Simulation summary

Calculations on NbS (space group P-6m2, no. 187) with r²SCAN yield a bulk modulus of 189 GPa.
With r2SCAN+U, we obtain for Fe2RhBO6 (space group P2_1/c, no. 14) a bulk modulus of 206 GPa.
With GGA-PBEsol, we obtain for ZrNbNi6 (space group Cmmm) a bulk modulus of 211 GPa.
With r2SCAN+rVV10, we obtain for Cd(SH)Br (space group P6_3mc, no. 186) a bulk modulus of 26 GPa.
With r²SCAN, we obtain for Mn4FeCr7N12 (space group P4mm, no. 99) a bulk modulus of 235 GPa.
With r2SCAN+rVV10, we obtain for Bi4Sb3Te (space group Pm) a bulk modulus of 39 GPa.
Calculations on In2HfTe4 (space group P-3m1, no. 164) with r2SCAN+rVV10 yield a bulk modulus of 25 GPa.
Calculations on Mn3Ge (space group P42/n) with r²SCAN yield a bulk modulus of 74 GPa. When Mn3Ge (hexagonal, P63/mmc) is measured, the bulk modulus is 66 GPa (resonant ultrasound spectroscopy).
Calculations on CaPd3O7 (space group R-3, no. 148) with r2SCAN+rVV10 yield a bulk modulus of 97 GPa.
With r²SCAN, we obtain for YZr4N4 (space group I4/m) a bulk modulus of 199 GPa.
With r2SCAN+rVV10, we obtain for HgCd3In8Se16 (space group P-4, no. 81) a bulk modulus of 34 GPa.
Calculations on Cr3Pt2N2 (space group P-3m1, no. 164) with GGA-PBEsol yield a bulk modulus of 321 GPa.
With r2SCAN+rVV10, we obtain for Gd2YO3ClF2 (space group P-3m1, no. 164) a bulk modulus of 72 GPa.
With r2SCAN+rVV10, we obtain for Mg2Al2Te2Se3 (space group P-3m1, no. 164) a bulk modulus of 34 GPa.
Calculations on Li3TaO4 (space group I-43m, no. 217) with r²SCAN yield a bulk modulus of 107 GPa.
With r²SCAN, we obtain for Sr6CaAl4O12Te (space group P4/mmm, no. 123) a bulk modulus of 116 GPa.
With r2SCAN+rVV10, we obtain for BiTa6O10(AsO4)5 (space group P1, no. 1) a bulk modulus of 84 GPa.
Calculations on TaTeSe (space group C2/m, no. 12) with r2SCAN+D4 yield a bulk modulus of 39 GPa.
With r²SCAN, we obtain for TaNi2Cu (space group C2/m, no. 12) a bulk modulus of 213 GPa.
Calculations on Mo4O7 (space group P-1, no. 2) with r²SCAN yield a bulk modulus of 246 GPa.
Calculations on Hf2W3Al (space group P63/mmc) with r²SCAN yield a bulk modulus of 198 GPa.
Calculations on Ti4C3Se (space group R-3m, no. 166) with r²SCAN yield a bulk modulus of 204 GPa.
Calculations on BaThO3 (space group Pnma, no. 62) with r2SCAN+rVV10 yield a bulk modulus of 120 GPa.
Calculations on CsKMg2F6 (space group Cmcm, no. 63) with r2SCAN+rVV10 yield a bulk modulus of 61 GPa.
Calculations on GaTe (space group R3m, no. 160) with r²SCAN yield a bulk modulus of 18 GPa. When GaTe (C2/m) is measured, the bulk modulus is 36.1 GPa (high-pressure diffraction).
Calculations on Ti2CdN (space group C2/m, no. 12) with r²SCAN yield a bulk modulus of 140 GPa.
Calculations on K2MgSiS4 (space group P4_2/mcm, no. 132) with r2SCAN+rVV10 yield a bulk modulus of 39 GPa.
With r²SCAN, we obtain for LuHfN2 (space group R-3m, no. 166) a bulk modulus of 236 GPa.
With r²SCAN, we obtain for Fe2SbTe3 (space group P2_1, no. 4) a bulk modulus of 33 GPa.
With r²SCAN, we obtain for AgCu4ZnO8 (space group Cm, no. 8) a bulk modulus of 170 GPa.
Calculations on Ti3Zn2O (space group P4_132, no. 213) with r²SCAN yield a bulk modulus of 150 GPa.
With r²SCAN, we obtain for NaPd6Au (space group Fm-3m, no. 225) a bulk modulus of 146 GPa.